revTPSS run on hexagonal perovskite Ba5Nb4O15 finished: computed band gap = 2.79 eV [measured: band gap = 3.59 eV (powder, UV-vis diffuse reflectance)]